Calculated properties

Calculations on Hg_{Ga} in ScAuGa (P-6m2, no. 187) (1-in-12 replacement) with HSE06 yield a density of states within about 0.4 eV of the Fermi energy of 0.305 states/eV per atom. With LDA, we obtain for Au_{V} in VCo3 (Pm-3m, no. 221) (1-in-8 replacement) a density of states within about 0.4 eV of the Fermi energy of 1.214 states/eV per atom. Calculations on K2NaSbO4(100) (I-4, no. 82) (thickness t = 9.2 Å) with PBEsol yield an ionization potential of 6.05 eV. With BEEF-vdW, we obtain for Mn3NiSn8 (P422, no. 89) (remark: not the ground state; doubtful: it includes the strain energy of another functional's geometry) an enthalpy of formation of 0.02 eV atom⁻¹. With PBEsol, we obtain for ZrTi2VN4 (R-3m, no. 166) a density of states within about 0.4 eV of the Fermi energy of 0.491 states/eV per atom. With HSE06, we obtain for As substituting for Ir in Nb3Ir (Pm-3n) (1 in 8) a density of states within about 0.4 eV of the Fermi energy of 0.501 states/eV per atom. Calculations on Bi_{Sn} (site 2 of 3) in MgSn5Te6 (C2/m, no. 12) (1-in-15 replacement) with r2SCAN yield a calculated largest eigenvalue gap in the neighborhood of the Fermi level of 0.326 eV and a calculated gap between the highest occupied and lowest unoccupied levels of 0.000 eV. Experiment gives HgO (Pnma) a band gap of 2.2 eV (at an unstated temperature). With rVV10, we obtain for HgO (C2/c, no. 15) a calculated largest eigenvalue gap in the neighborhood of the Fermi level of 1.035 eV and a calculated gap between the highest occupied and lowest unoccupied levels of 1.035 eV. Calculations on Ni_{Cu} in CuAu-ordered CuAlSe2 (1-in-8 replacement) with MS-B86bl yield a net spin magnetization integrated over the cell of 0.999 μ_B and a maximum site-projected spin moment of 0.622 μ_B. Calculations on Hf_{Y} in Mg3Y3Rh2Zn (P31m, no. 157) (1-in-9 replacement) with HISS yield a density of states within about 0.4 eV of the Fermi energy of 0.534 states/eV per atom. With PBEsol, we obtain for a neutral Mg vacancy in MgPd2As (Pnma) (32-atom cell) a density of states within about 0.4 eV of the Fermi energy of 0.368 states/eV per atom. With PBEsol, we obtain for CuSnBiTe3 (P21/m, no. 11) a density of states within about 0.4 eV of the Fermi energy of 0.261 states/eV per atom, a Hill shear modulus of 14.37 GPa, a Hill-averaged Young's modulus of 37.15 GPa, a Poisson's ratio (Hill) of 0.292, a longitudinal sound speed in the polycrystalline material of 2.595 km s⁻¹ and a transverse wave speed c_T in a polycrystalline solid of 1.405 km s⁻¹.